Crystal	Symmetry	Functional	Result	lab value
Zn₄SeTeS₂	Cm	PET-OMat-S (machine-learned potential)	isotropic shear modulus μ (Hill approximation) 27.39 GPa; Young's modulus E in the Hill approximation 70.70 GPa; maximum zone-centre vibrational frequency of the computational cell 281.8 cm^-1; energy of mixing ΔE_mix (reference states: Zn₄SeTe₃ and Zn₄SeS₃, both in space group Cm) 34.50 meV atom⁻¹; Poisson's ratio νH in the Hill approximation 0.290; longitudinal wave velocity of the polycrystalline aggregate 4.422 km/s	-
Ag2ZnSnS4	I-42m	DFT (PBEsol)	isotropic shear modulus μ (Hill approximation) 18.90 GPa; Young's modulus E in the Hill approximation 51.76 GPa; elastic tensor component C11 77.07 GPa; elastic tensor component C12 57.80 GPa; elastic tensor component C13 59.53 GPa; elastic tensor component C33 90.20 GPa	-
Zn₆Sb₃AsO₁₂	Pc	DFT (PBEsol)	isotropic shear modulus μ (Hill approximation) 15.10 GPa; Young's modulus E in the Hill approximation 35.77 GPa; maximum zone-centre vibrational frequency of the computational cell 734.0 cm^-1; energy of mixing ΔE_mix (reference states: Zn₃As₂O₆ and Zn₃Sb₂O₆, both in space group P21/c) 1.806 meV atom⁻¹; Poisson's ratio νH in the Hill approximation 0.185; longitudinal wave velocity of the polycrystalline aggregate 2.826 km/s	-
FePtCu₂	I4̄m2	EAM (force field)	isotropic shear modulus μ (Hill approximation) 43.12 GPa; Young's modulus E in the Hill approximation 118.4 GPa; elastic tensor component C11 185.1 GPa; elastic tensor component C12 121.7 GPa; elastic tensor component C13 154.0 GPa; elastic tensor component C33 183.6 GPa	-
MnFe2Ni3	P4/nmm	SevenNet-0 (machine-learned potential)	isotropic shear modulus μ (Hill approximation) 46.83 GPa; Young's modulus E in the Hill approximation 124.0 GPa; elastic tensor component C11 139.7 GPa; elastic tensor component C12 81.95 GPa; elastic tensor component C13 119.4 GPa; elastic tensor component C33 207.3 GPa	-
Ni₇Ru	P6̄m2	MACE-MPA-0 (machine-learned potential)	isotropic shear modulus μ (Hill approximation) 90.06 GPa; Young's modulus E in the Hill approximation 236.6 GPa; maximum zone-centre vibrational frequency of the computational cell 261.9 cm^-1; enthalpy of mixing ΔH_mix with respect to pure P63/mmc ruthenium and P63/mmc nickel 53.46 meV atom⁻¹; Poisson's ratio νH in the Hill approximation 0.313; longitudinal wave velocity of the polycrystalline aggregate 5.950 km/s	-
CaCu₃Ge₄O₁₂	Im3̄	DFT (PBEsol)	isotropic shear modulus μ (Hill approximation) 126.1 GPa; Young's modulus E in the Hill approximation 317.1 GPa; elastic tensor component C11 397.4 GPa; elastic tensor component C12 127.7 GPa; elastic tensor component C44 120.7 GPa; maximum site-projected spin moment 0.613 μ_B	ordered moment 1.1 μB (polycrystal, for Cu, 5 K, SQUID saturation magnetization per Cu)
Ba₃Sb₂P	P6̄2m	MACE-MPA-0 (machine-learned potential)	isotropic shear modulus μ (Hill approximation) 16.18 GPa; Young's modulus E in the Hill approximation 41.43 GPa; elastic tensor component C11 51.07 GPa; elastic tensor component C12 23.76 GPa; elastic tensor component C13 20.40 GPa; elastic tensor component C33 51.56 GPa	-
Co4NiCu2	R3m	EAM (force field)	isotropic shear modulus μ (Hill approximation) 64.84 GPa; Young's modulus E in the Hill approximation 170.9 GPa; elastic tensor component C11 273.4 GPa; elastic tensor component C12 114.7 GPa; elastic tensor component C13 87.18 GPa; elastic tensor component C33 284.0 GPa	-
MgZr₆Sn	P6̄m2	PET-OMat-S (machine-learned potential)	isotropic shear modulus μ (Hill approximation) 37.79 GPa; Young's modulus E in the Hill approximation 99.86 GPa; elastic tensor component C11 143.4 GPa; elastic tensor component C12 77.62 GPa; elastic tensor component C13 61.57 GPa; elastic tensor component C33 151.0 GPa	-
La2InGa	P4/mmm	PET-OMat-S (machine-learned potential)	isotropic shear modulus μ (Hill approximation) 19.60 GPa; Young's modulus E in the Hill approximation 51.83 GPa; elastic tensor component C11 59.26 GPa; elastic tensor component C12 42.51 GPa; elastic tensor component C13 43.16 GPa; elastic tensor component C33 60.68 GPa	-
MoW3	Fm-3m	EAM (force field)	isotropic shear modulus μ (Hill approximation) 147.3 GPa; Young's modulus E in the Hill approximation 378.4 GPa; enthalpy of mixing ΔH_mix with respect to pure Im3̄m molybdenum and Im3̄m tungsten 9.308 meV atom⁻¹; Poisson's ratio νH in the Hill approximation 0.284; longitudinal wave velocity of the polycrystalline aggregate 5.373 km/s; shear sound speed (polycrystalline) 2.952 km/s	-